Task: estimate the r2SCAN+rVV10 result for Tl3TmTe6 (C2/m).
Answer: formation enthalpy -0.55 eV/atom

Q: What does r2SCAN+U give for RbFePdF₆ (Pmmm)?
A: The theoretical bandgap is 1.45 eV.

Q: What does PBE give for full-Heusler Co₂CrGe?
A: The crystallographic density D_x is 8.53 g/cm³, the energy relative to the most stable decomposition products is 1 meV/atom, the cohesive energy per atom is 4.58 eV/atom and the density of states at the Fermi energy is 0.62 per eV per atom.

Q: What does r2SCAN give for stannite Cu₂MnSnSe₄?
A: The crystallographic density D_x is 5.40 g/cm³, the energy relative to the most stable decomposition products is 11 meV/atom and the cohesive energy per atom is 3.54 eV/atom.
Experimentally, it has a density of 5.42 g/cm³ (tetragonal, X-ray density).

Task: estimate the r2SCAN result for Tc₂FeB₂ (P4/mbm).
Answer: formation enthalpy -0.34 eV/atom

Task: estimate the a learned potential, on a structure that the potential relaxed and DFT didn't result for VO₂ (Pmma).
Answer: equilibrium volume V_0 from ML force field relaxation only (no DFT relaxation) 10.06 A^3/atom, formation energy from a machine-learning potential on its own relaxed structure without DFT relaxation -2.419 eV/atom and ML-potential decomposition energy (negative if stable, structure relaxed by the potential and not by DFT) 67 meV/atom
As measured, V2O4 (α, P21/c) has a formation enthalpy of -341.1 kcal/mol (298 K). As measured, VO2 (P21/c) has a volume of 9.79 Å³/atom (diffraction).

Q: What does r2SCAN give for MnPdGe (P6̄2m)?
A: The maximum on-site magnetic moment is 3.90 μB, the saturation magnetisation μ_0M_s is 0.92 T, the magnitude of the spin polarisation P at the Fermi energy is 1 % and the energetic preference for ferromagnetism over the lowest-lying alternative ordering is 9 meV per magnetic atom.
Measurements on MnPdGe (P-62m) find a net moment of 1.17 μB/atom (at 6 K).

Q: What does PBE give for Ni2Ga (Pnma) (no spin)?
A: The bulk modulus B is 169 GPa.

Task: estimate the r2SCAN+D4 result for NHS2O4F2 (P21).
Answer: cell volume per atom 12.9 A^3/atom

Q: What does r2SCAN+U give for KCrCl₂ (I4/mcm)?
A: The theoretical direct band gap is 1.72 eV.

Q: What does r2SCAN+rVV10 give for Ca₂MnN₃ (Immm)?
A: The formation enthalpy is -0.69 eV/atom.

Q: What does an optimally tuned hybrid (PBE-based) give for elpasolite-type Rb₂NaAlF₆?
A: The SR exact-exchange weight from optimal tuning is 45.8 % and the spread of the Wannier function used for tuning is 0.87 Å².